Calculated properties

formula	space group	case	method	result	measured
Sr2ZnAs2	No. 72	temperature: 600, bands: hse06, carriers: holes, doping: 19	perturbation theory (r2SCAN)	AMSET input high-frequency relative permittivity 8.7	-
ordered MgIn1.5Al0.5O4	No. 12	-	r2SCAN meta-GGA	net magnetic moment μ 0.00 μ_B/atom	-
Sc3Zn2Al6Ge (113)	No. 47	-	DFT (PBEsol)	work function 4.24 eV	-
La5AsS4	I4/mmm	-	anisotropic Eliashberg theory in r2SCAN	superconducting transition temperature from anisotropic Eliashberg theory in r2SCAN, including any correction for spin-orbit coupling 0.1 K	-
In2SbSe2	No. 12	-	r2SCAN+rVV10	formation enthalpy -0.52 eV/atom	-
MoON	No. 59	-	G0W0@r2SCAN	G0W0 electron lifetime at 2 eV 2.1 fs; electron IMFP at 2 eV (G0W0) 0.5 nm; electron IMFP at 5 eV (G0W0) 0.8 nm; G0W0 hole lifetime at 2 eV 9.0 fs; hot-hole inelastic mean free path λh at 2 eV from one-shot GW 2.1 nm	-
ordered Sn0.5Ge0.5Te	No. 160	temperature: 300	Boltzmann equation in r2SCAN	r2SCAN BTE lattice thermal conductivity at 300 K, averaged over x, y and z 1.47 W/m-K; r2SCAN BTE phonon thermal conductivity κph in the direction of poorest heat conduction at 300 K 0.93 W/m-K; max-to-min anisotropy ratio of the phonon thermal conductivity at 300 K from r²SCAN BTE calculations 1.86; average phonon broadening relative to mode frequency at 300 K from the BTE with the r2SCAN functional 3.19 %; relative coherence contribution to the lattice thermal conductivity at 300 K (BTE, r2SCAN) 9.32 %	-
NaCaN4	I41/amd	-	r2SCAN meta-GGA	formation enthalpy -0.35 eV/atom	-
BiFeO3	No. 33	-	r2SCAN+U	compression modulus 75 GPa	BiFeO3 (R3c): bulk modulus 100 GPa (powder, synchrotron XRD in a diamond anvil cell at room temperature)
stannite Cu2CdSiTe4	-	-	r2SCAN+rVV10	lattice thermal conductivity along the a axis at 300 K from the Boltzmann transport equation with r2SCAN 5.40 W/m-K; lattice thermal conductivity along the b axis at 300 K (BTE, r2SCAN) 5.40 W/m-K; κph ∥ c (300 K, BTE, r2SCAN) 4.26 W/m-K; thermal-conductivity-weighted median phonon mean free path at 300 K from r2SCAN BTE calculations 119.4 nm; mean κ_lat at 300 K with no phonon–isotope scattering (r2SCAN phonon BTE) 5.09 W/m-K; fractional four-phonon contribution to the inverse lifetime of heat-carrying phonons at 300 K from Boltzmann transport theory at the r2SCAN level 17.9 %	-
Cs2Zn3Se4	No. 72	temperature: 300	r2SCAN meta-GGA	κph ∥ c (300 K, BTE, r2SCAN) 0.81 W/m-K	-
cubic CeO2	-	-	HSE06 hybrid DFT	computed minimum direct band gap 3.78 eV; computed band gap including spin-orbit coupling 3.57 eV; mass density 7.28 g/cm^3	smallest direct gap 3.27 eV (cubic fluorite, powder, UV-vis absorption), band gap 3.19 eV, density 7.22 g/cm³
Ta3AsSe2 (10-10)	No. 189	-	DFT (PBEsol)	specific surface energy 0.79 J/m2	-
CaAg2Si2 (101)	No. 51	-	r2SCAN meta-GGA	work function 3.20 eV	-
CaFeC	No. 134	-	r2SCAN meta-GGA	mass density 3.63 g/cm^3; formation energy with respect to competing phases 326 meV/atom; E_coh 4.62 eV/atom; density of states at the Fermi level 0.40 per eV per atom	-
PrNiGe	No. 62	-	r2SCAN meta-GGA	mass density 7.77 g/cm^3; formation energy with respect to competing phases 56 meV/atom; density of states at the Fermi level 0.90 per eV per atom	-